D03 Fe3Ga, AFM stacking of FM (110) layers
functional: revPBE
mean atomic volume: 12 Å^3/atom
observed: Fe3Ga (Pm-3m): volume 12.45 Å³/atom (diffraction)

Hf2ZrCr2N5 (space group R3m), +0.5% biaxial strain in the (0001) plane
functional: TPSS
magnetization M: 0.5 Bohr magnetons per atom

inverse perovskite Ba3PbO (space group Pm-3m, no. 221)
functional: LDA
formation enthalpy: -1.6 eV atom⁻¹

HfZrN2 (space group P4/mmm)
functional: PBE
formation enthalpy: -1.7 eV atom⁻¹

Ga2NSb (space group P3m1, no. 156)
functional: PBEsol
DOS within ~0.2 eV of EF: 0.388 states/eV per atom

Ni2Ge (space group Pnma), -1% biaxial strain in the (100) plane
functional: PBE
mean atomic volume: 12 Å^3/atom

ScGaAl2O6 (space group R3, no. 146)
functional: rSCAN
theoretical band gap: 5.1 eV

RbVCl3 (space group P63/mmc), +0.75% biaxial strain in the (0001) plane
functional: PBEsol
magnetization M: 0.6 Bohr magnetons per atom